First-principles data

According to vdW-DF3-opt2, Ca5(BO3)3F [Cm] has a calculated band gap of 4.29 eV.
According to PET-OMat (a learned potential that was trained on PBE), at its own relaxed structure and not DFT's, rock-salt ThC [Fm-3m] has a volume of 19.2 Å³/atom.
According to PBE0, hexagonal WC [P-6m2] has an isotropic shear modulus of 326 GPa, an isotropic Young's modulus of 780 GPa, an isotropic Poisson's ratio of 0.197, an elastic constant C11 of 794 GPa, an elastic constant C12 of 254 GPa and an elastic constant C13 of 176 GPa. Experimentally, WC (P-6m2) has a shear modulus of 262 GPa (298 K), a Young's modulus of 700 GPa (hexagonal), a Poisson's ratio of 0.23 (α-WC), a C11 of 720 GPa (single crystal, ultrasonic pulse-echo), a C12 of 254 GPa (single crystal, ultrasonic pulse-echo) and a C13 of 267 GPa (single crystal).
According to PBE0, trirutile-type nickel tantalate (cell and ions relaxed in r2SCAN+U) has a calculated band gap of 5.19 eV.
According to DD-RSH-CAM with spin-orbit coupling, YSAG (yttrium scandium aluminum garnet) (r2SCAN-optimized structure) has a calculated least direct gap of 7.73 eV. As measured, it has a band gap of 6.0 eV (garnet, 298 K).
According to BEEF-vdW, carbon (C) [Fd-3m] has an elastic constant C33 of 1058 GPa, an elastic constant C44 of 562 GPa and an elastic constant C66 of 562 GPa. Measurements on C (Fd-3m) find a C44 of 550 GPa (diamond).
According to BEEF-vdW, TiCl4 [P21/c] has a calculated least direct gap of 3.33 eV.
At the revPBE+D3 level, euclase (BeAlSiO4(OH)) shows an isotropic shear modulus of 93.2 GPa, an isotropic Young's modulus of 230 GPa, an isotropic Poisson's ratio of 0.234, an elastic constant C11 of 275 GPa, an elastic constant C12 of 79.2 GPa and an elastic constant C13 of 95.4 GPa.
According to optB86b-vdW, rock-salt sodium fluoride has an elastic constant C33 of 106 GPa, an elastic constant C44 of 27.3 GPa and an elastic constant C66 of 27.3 GPa. In the lab, it shows a C44 of 28.4 GPa (300 K, ultrasonic pulse-echo).
At the vdW-DF3-opt2 level, cesium silver bismuth bromide (Cs2AgBiBr6) [Fm-3m] shows a lattice constant a of 11.248 Å. In experiments on it, a = 11.271 Å (double perovskite).
According to optB86b-vdW, B33 ZrNi [Cmcm] has a lattice constant a of 3.283 Å, a lattice constant b of 9.921 Å and a lattice constant c of 4.037 Å. As measured, it has a = 3.262, b = 9.972, c = 4.103 Å (orthorhombic Cmcm, 300 K, powder XRD, on the paper's own axes).
According to hybrid DFT (HSE06), red lead (Pb3O4) has a volume of 18.9 Å³/atom. In experiments on it, the volume is 18.20 Å³/atom (293 K, diffraction).
At the DFT (r2SCAN) level, KTA (potassium titanyl arsenate) shows an electronic permittivity of 3.50.
At the r2SCAN-L level, NaGe3P3 [Pmc2_1] shows a volume of 22.7 Å³/atom. When it is measured, the volume is 22.51 Å³/atom (93 K, diffraction).
At the r2SCAN+D4 level, barium magnesium fluoride (BaMgF4) [Cmc2_1] shows a calculated band gap of 8.06 eV. When BaMgF4 (Cmc21) is measured, the optical gap is 9.5 eV (absorption onset from transmission and excitation spectra).
At the hybrid DFT (HSE06) level, B2 cesium iodide (cell and ions relaxed in r2SCAN+rVV10) shows a calculated band gap of 4.94 eV. In experiments on CsI (Pm-3m), the band gap is 6.37 eV.